{"formula": "SnMg4Sr4Sb3", "sg": "Pm", "xc": "GGA-PBEsol", "calculated band gap [eV]": 0.00}
{"formula": "CoIrFe4Si2", "sg": "P-4m2", "xc": "HSE", "calculated band gap [eV]": 0.00}
{"formula": "ZnSnO3 (zinc metastannate)", "sg": "Amm2", "xc": "evGW@r2SCAN", "calculated band gap [eV]": 3.08, "lab value": "ZnSnO3 (phase not stated): band gap = 3.5 eV (1e+20 carriers per cm³)"}
{"formula": "C4H4O2", "sg": "P-1", "case": "at 2 GPa", "xc": "HSE06+D3", "calculated band gap [eV]": 5.10}
{"formula": "ordered Ge0.4Sn0.6S1.2Se0.8", "sg": "P3m1", "xc": "rev-vdW-DF2", "remark": "doubtful: the gap is so narrow that the bands may be crossed or inverted", "calculated band gap [eV]": 0.12}
{"formula": "ordered AlP0.4As0.2Sb0.4", "sg": "P1", "xc": "GGA-PBEsol", "remark": "doubtful: it relaxed to a cell whose proportions differ from the given one's by over 8%", "calculated band gap [eV]": 0.68}
{"formula": "2H-germanium", "xc": "HSE", "calculated band gap [eV]": 0.42}
{"formula": "C2H9N4O4As", "sg": "Cc", "xc": "RS-DDH", "calculated band gap [eV]": 8.38}
{"formula": "ordered In0.6Al0.4P0.2Sb0.8", "sg": "C2", "xc": "HSE", "calculated band gap [eV]": 1.10}
{"formula": "SiGe4C3", "sg": "I-42m", "case": "+4.5% biaxial strain parallel to (100)", "xc": "HSE", "calculated band gap [eV]": 0.84}
{"formula": "CoPtO2", "sg": "R-3m", "case": "+1.12% shear deformation between [1-100] and [0001]", "xc": "SOGGA11", "calculated band gap [eV]": 0.00, "lab value": "unstrained CoPtO2 (delafossite 3R, R-3m): band gap = 0 eV (metallic, no gap)"}
{"formula": "Ag4Cu4Ni", "sg": "I4/mmm", "xc": "HISS", "calculated band gap [eV]": 0.00}
{"formula": "B6As5Sb", "sg": "Cm", "case": "+1% biaxial strain parallel to (001)", "xc": "HSE12s", "calculated band gap [eV]": 1.40}
{"formula": "ordered Ta1.5Nb0.5O5", "sg": "P1", "case": "+3% [100] uniaxial strain, lateral dimensions fixed", "xc": "DD-RSH-CAM", "calculated band gap [eV]": 5.12}
{"formula": "Ni3CoSi4", "sg": "R3", "case": "+1% biaxial strain parallel to (11-20)", "xc": "HSE", "calculated band gap [eV]": 0.00}
{"formula": "K3AsS4 (potassium thioarsenate)", "sg": "I-43m", "xc": "r2SCAN+D3(BJ)-ATM", "calculated band gap [eV]": 2.40}
{"formula": "ordered Mg0.6Hg0.4Se0.2Te0.8", "sg": "R3m", "case": "+1% biaxial strain parallel to (0001)", "xc": "HSE", "calculated band gap [eV]": 1.17}
{"formula": "Al4Au3AgO8", "sg": "Imm2", "xc": "HSE", "calculated band gap [eV]": 1.79}
{"formula": "SnHgCu2S4", "sg": "C2", "xc": "HSE", "calculated band gap [eV]": 0.72, "lab value": "SnHgCu2S4 (I-42m): band gap = 0.83 eV (powder, UV/Vis/NIR diffuse reflectance)"}
{"formula": "Pt2Cr2TiTa3", "sg": "I4mm", "case": "using the Ta3TiMo2Pt2 cell parameters", "xc": "HSE", "calculated band gap [eV]": 0.00}
{"formula": "ordered Mg0.5Zn1.5BeTe3", "sg": "P3m1", "xc": "HSE", "calculated band gap [eV]": 2.59}
{"formula": "RhTiLiGe", "sg": "F-43m", "xc": "r²SCAN", "calculated band gap [eV]": 1.30}
{"formula": "TaZrTiSe6", "sg": "P3m1", "case": "+1.5% biaxial strain parallel to (0001)", "xc": "HSE", "calculated band gap [eV]": 0.00}
{"formula": "Rh3Mn2Ge", "sg": "P-3m1", "case": "at 3 GPa", "xc": "HSE", "calculated band gap [eV]": 0.00}
{"formula": "C2BrNO", "sg": "P-1", "case": "on the lattice of C2ClNO", "xc": "HSE06+D3", "calculated band gap [eV]": 4.30}
{"formula": "SnB2VO6", "sg": "R-3", "xc": "HSE", "remark": "doubtful: the k-points may have missed a band edge, or a crossing of bands", "calculated band gap [eV]": 2.17}
{"formula": "Ga7P3As3Sb", "sg": "Imm2", "xc": "HSE", "calculated band gap [eV]": 1.38}
{"formula": "ordered SnSe0.625S0.125Te0.25", "sg": "F222", "xc": "HSE", "calculated band gap [eV]": 0.00}
{"formula": "Cs6TeSO8F2", "sg": "F-43m", "case": "-3% biaxial strain in the (111) plane", "xc": "HSE", "calculated band gap [eV]": 4.22}
{"formula": "Nb2As2P", "sg": "Cm", "xc": "HSE12", "calculated band gap [eV]": 0.00}
{"formula": "rhombohedral CuLaO3", "xc": "TASK", "calculated band gap [eV]": 0.00}
{"formula": "InPdZrLi", "sg": "P4/nmm", "xc": "mTASK", "calculated band gap [eV]": 0.00}